First-principles data

Compound  Space group  Case  expt.  Method  Remark  Result
orthorhombic Co₅NiSi₆Zr  Cmm2, No. 35  -  -  LAK  doubtful: it includes the strain energy of another functional's geometry  heat of formation -0.27 eV atom⁻¹
ScAg5  Amm2  -  -  r2SCAN  -  density of states N(E) averaged over approximately E_F ± 0.4 eV 0.512 states/eV per atom
Sc5Sb4Te  I4/m  (001) surface, 8.7 Å film  -  PBEsol  -  electron work function 3.91 eV
tetragonal Bi₄Sc₅Sn  I4/m, No. 87  -  -  r2SCAN  -  volume 26.8 Å^3/atom
triclinic Cl₃HMn  P-1, No. 2  nanosheet, N = 2 layers  -  rVV10  not the ground state  maximum local spin moment 4.458 μB
beta-tellurium trioxide  -  Be dopant on a Te site, 1 of 8 replaced  undoped TeO3 (VF3-type rhombohedral (phase I, beta-TeO3), R-3c): band gap 3.25 eV (powder)  HSE06  doubtful  calculated largest eigenvalue gap in the neighborhood of the Fermi level 1.137 eV
orthorhombic CoNi  Pnma, No. 62  (001) surface, 9.9-Å-thick slab  -  PBEsol  doubtful  density of states N(E) averaged over approximately E_F ± 0.2 eV 1.151 states/eV per atom; spin polarization P close to the Fermi level -82.11 %
orthorhombic I₅InTl₄  Immm, No. 71  (010) surface, 6.9-Å-thick slab  -  HSE06  -  calculated VBM–CBM gap 3.18 eV
trigonal C₅NbSi₃Ta  P3m1, No. 156  -  -  HISS  -  density of states N(E) averaged over approximately E_F ± 0.4 eV 0.213 states/eV per atom
tetragonal Al₂AsGaSb₂  I-4m2, No. 119  (100) surface, 8.5-Å-thick slab  -  HSE06  -  CBM depth below vacuum 3.91 eV
rhombohedral C₄MoTi₂V  R3m, No. 160  Nb dopant on a Ti site (site 1 of 2), 1 of 8 replaced  -  r2SCAN  -  a 3.038 Å; c 29.85 Å; average distance from the dopant site to its 6 nearest neighbors 2.186 Å; ΔV_atom/V_atom 0.899 %
hexagonal Au₂GaMg  P6₃/mmc, No. 194  (10-10) surface, 11.4-Å-thick slab  -  PBEsol  -  electron work function 4.26 eV
Sn2Ge3SiC2  Pm  -  -  PBEsol  -  heat of formation 0.56 eV atom⁻¹
hexagonal CoMoRu₂  P-6m2, No. 187  (11-20) surface, 4.0-Å-thick slab  -  HSE06  -  density of states N(E) averaged over approximately E_F ± 0.2 eV 0.317 states/eV per atom; spin polarization P close to the Fermi level -5.42 %; maximum local spin moment 2.270 μB
cubic MnNiSn  F-43m, No. 216  Co dopant on a Ni site, 1 of 8 replaced  -  BLYP  -  density of states N(E) averaged over approximately E_F ± 0.4 eV 0.683 states/eV per atom; spin polarization P close to the Fermi level 13.91 %; total magnetization of the cell 24.02 μB; maximum local spin moment 3.156 μB
TiMo2NbSe8  Pmm2  Cl substituting for Se (next to 1 Mo and 2 Ti), 1 in 16  -  SOGGA11  -  density of states N(E) averaged over approximately E_F ± 0.4 eV 0.533 states/eV per atom
trigonal CdCl₆IrRb  P312, No. 149  (11-20) surface, 6.5-Å-thick slab  -  LDA  -  calculated E_g (direct) 0.724 eV
monoclinic Co₄Fe₂Mn₂Pd  C2/m, No. 12  -  -  PET-OMat-S (machine-learned potential)  -  volume 11.5 Å^3/atom
tetragonal AgCa₂Ge₄Pt₃  P-4m2, No. 115  neutral vacant Pt site (5-fold site), 30-atom supercell  -  r2SCAN  -  mean outward displacement of first-shell atoms from the defect site -0.145 Å; maximum atomic displacement in the host lattice 0.226 Å
VMo2  I4/mmm  (001) surface, 13.8 Å film  -  HISS  -  calculated VBM–CBM gap 0.00 eV
hexagonal ditungsten trinitride  -  Br dopant on a N site (3-fold site), 1 of 24 replaced  -  mBEEF  -  density of states N(E) averaged over approximately E_F ± 0.4 eV 0.324 states/eV per atom
monoclinic Ge₂HfO₈Ti  Pm, No. 6  S dopant on an O site (site 1 of 8), 12.5% S substitution  -  LDA  -  calculated largest eigenvalue gap in the neighborhood of the Fermi level 0.664 eV; calculated ε(lowest unoccupied) − ε(highest occupied) 0.664 eV
cubic AgAl  Pm-3m, No. 221  -  AgAl (R-3m): volume 17.18 Å³/atom (diffraction)  HSE03  -  volume 16.9 Å^3/atom
TaSn2  P6422  (0001) surface, 12.3 Å film  -  HSE06  -  density of states N(E) averaged over approximately E_F ± 0.2 eV 0.661 states/eV per atom
Au2Al  Cmc21  neutral Au vacancy (9-fold site), 36-atom cell, Al-rich  -  HSE06  doubtful: it includes the strain energy of another functional's geometry  defect formation enthalpy ΔH_f 0.37 eV
tetragonal Pd₆SiZn  I4/mmm, No. 139  (100) surface, 6.1-Å-thick slab  -  r2SCAN+rVV10  doubtful: it includes the strain energy of another functional's geometry  E_surf 1.75 J/m2
ZrSc2Pt3Zn3  Amm2  -  -  r2SCAN  -  volume 17.3 Å^3/atom
Ca2MnO4  Cmce  neutral O vacancy (6-fold site), 28-atom cell  -  r2SCAN  not the ground state  total magnetization of the cell 14 μB; maximum local spin moment 3.503 μB
SrSn5  Immm  -  -  PET-MAD-S 1.6 (machine-learned potential)  -  volume 29.5 Å^3/atom
rhombohedral KScSeTe  R3m, No. 160  (11-20) surface, 8.2-Å-thick slab  -  HSE03  -  calculated E_g (direct) 2.194 eV
rhombohedral AgO₂Tl  R-3m, No. 166  -  -  PBEsol  -  elastic tensor component C33 259.9 GPa; elastic tensor component C44 7.14 GPa; Poisson's ratio from the Hill-averaged bulk and shear moduli 0.411
trigonal CaF₆NaY  P3, No. 143  -  -  PBEsol  -  a 5.962 Å; c 3.526 Å